Q: What does r²SCAN+rVV10 give for LaBr2Cl (P21/m)?
A: The computed minimum direct energy gap is 3.74 eV.

Q: What does HSE06 give for Na3In2P3 (Cmc21)?
A: The computed minimum direct energy gap is 1.39 eV and the computed Eg^SOC is 1.39 eV.
In experiments on it, the band gap is 1.27 eV (powder, UV-Vis reflectance).

Q: What does HSE06 give for Cd5SeS4 (R3m)?
A: The computed minimum direct energy gap is 1.71 eV.

Q: What does HSE06 give for OsPt2Sb2As2Te2 (P21)?
A: The computed minimum direct energy gap is 0.57 eV and the computed Eg^SOC is 0.26 eV.